ordered Cd$_{0.25}$Zn$_{0.75}$Se (#156); PBEsol; theoretical density: 5.463 g/cm3; ⟨d$_{NN}$⟩: 2.462 angstrom; lattice parameter along the a axis: 4.046 angstrom; unit cell dimension c: 13.39 angstrom; Se-site bond length averaged over the 4 nearest neighbours: 2.491 angstrom
ordered Ge$_{0.5}$Si$_{0.5}$O$_2$ (#5), under biaxial strain of +1.5% in the (001) plane, other dimensions fixed; PBE+D3(BJ) (remark: doubtful); direction-averaged hole mass m$_h$ (harmonic mean): 3.402 m₀
N5 Sc4 Y1 (#87), (110) plane strained biaxially by +1%; PBEsol; volume per atom: 12 Å³/atom
ordered Sn$_{0.5}$Ge$_{0.5}$Se$_{0.5}$Te$_{0.5}$, free-standing 2D crystal, uniaxial strain of -0.8% parallel to the shortest primitive vector; LDA (remark: doubtful); VBM depth below vacuum: 4.2 eV
Cd2 Cr1 O4 (#139); PET-OMat-S (machine-learned potential); G$_{VRH}$: 47.07 GPa; VRH Young's modulus: 127.8 GPa; elastic constant C$_{11}$: 202.2 GPa; elastic constant C$_{12}$: 149.8 GPa; elastic constant C$_{13}$: 110.7 GPa; elastic constant C$_{33}$: 206.7 GPa
Co1 Hf1 Si2 V1 (#119), lattice fixed to that of HfCoNiSi$_2$; PBE; calculated VBM–CBM gap: 0.0 eV
Hf1 O4 Ta1 (#88); PBE; ΔE relative to R$\bar{3}$m: -20.38 meV per atom
Nb1 Pt2 Te6 (#12); PBEsol; Nb-site bond length averaged over the 6 nearest neighbours: 2.790 angstrom
AlN (P63/mmc); GW (G0W0 from PBE); calculated VBM–CBM gap: 6.2 eV [measured: AlN (wurtzite, P63mc): band gap = 6.2 eV (298 K)]
Ge1 Li3 (#225); PBEsol; theoretical density: 2.603 g/cm3
LiMgPdSn (F-43m); vdW-DF-cx (remark: without LO-TO splitting); highest Γ-point phonon frequency: 354 cm-1
NbP (Fm-3m); LDA; volume per atom: 16 Å³/atom
Ba1 O6 Pb1 Zr2 (#25), -0.8% uniaxial deformation along [001]; PBE; volume per atom: 15 Å³/atom
chalcopyrite MgSiP2 (I-42d), +1.5% biaxial strain in the (001) plane; PBE; relative change in the (001) interplanar spacing: -2.315 %
Mo2 O11 V2 (#166), -0.5% uniaxial deformation along [0001]; PBE0; calculated min. direct gap: 2.444 eV
tin monotelluride (SnTe) (#166), lattice fixed to that of GeTe; r²SCAN (remark: doubtful); D(E) averaged from about 0.2 eV below to about 0.2 eV above E$_F$: 0.131 states/eV per atom
Au1 La2 Zn1 (#123), (001) plane strained biaxially by +1.6%; PBEsol; D(E) averaged from about 0.2 eV below to about 0.2 eV above E$_F$: 0.967 states/eV per atom
ordered WS$_{0.75}$Se$_{1.25}$ (#156), P3m1 configuration, 15% heteroatomic pairs; PET-OMAD-S+D3(BJ) (machine-learned potential); formation energy from the elements: -0.7 eV/atom
ordered Ca$_{0.5}$Sr$_{0.5}$TiO$_3$ (#25), +0.75% uniaxial deformation along [100]; r²SCAN; calculated min. direct gap: 2.661 eV
Ca2 Hf1 O6 Sn1 (#225); HSE06@PBE; calculated VBM–CBM gap: 5.4 eV
Fe3 Pb2 (#166); EAM (force field); volume per atom: 19 Å³/atom
WMoN2 (P-3m1), +1% uniaxial strain along [0001]; PBE; mean transverse strain ε$_{trans}$: -0.251 %
cadmium diphosphate (Cd$_2$P$_2$O$_7$) (#12); r²SCAN; volume per atom: 12 Å³/atom [measured: Cd2P2O7 (P-1): volume = 12.12 Å³/atom (292 K, diffraction)]
CoNiAl2 (P4/mmm), at 12 GPa; r²SCAN; volume per atom: 11 Å³/atom
cubic perovskite caesium lead iodide; PBEsol; volume per atom: 49 Å³/atom [measured: CsPbI3 (Pnma): volume = 47.46 Å³/atom (295 K, diffraction)]
B20 cobalt monosilicide, [001], [110] shear strain component = +1.5%; GFN1-xTB (tight binding); lowest optical-branch frequency at the BZ center (negative for an imaginary mode): 165.3 cm-1
C1 N1 Ru1 W1 (#186); WC (remark: doubtful: it includes the strain energy of another functional's geometry); formation energy from the elements: 0.2 eV/atom
RbGaCuAs2 (P-4m2); LDA (remark: doubtful); D(E) averaged from about 0.2 eV below to about 0.2 eV above E$_F$: 0.203 states/eV per atom
TlCu7O4 (C2/m); MACE-MPA-0 (machine-learned potential); lowest optical-branch frequency at the BZ center (negative for an imaginary mode): 32.51 cm-1
monoclinic caustic soda, (001) plane strained biaxially by +1%; PBE+D4; m$_e$*: 0.47 m₀
ordered HgS$_{0.2}$Se$_{0.4}$Te$_{0.4}$ (#44), lattice fixed to that of Cd$_5$SSe$_2$Te$_2$; PBE0 (remark: doubtful: the k-points may have missed a band edge, or a crossing of bands); calculated VBM–CBM gap: 0.2 eV
Ga6 S1 Se2 Te3, free-standing 2D crystal, ε$_{xx}$ = +6%, other strain components zero, x ∥ shortest lattice vector; PBE0 (remark: doubtful); VBM depth below vacuum: 6.5 eV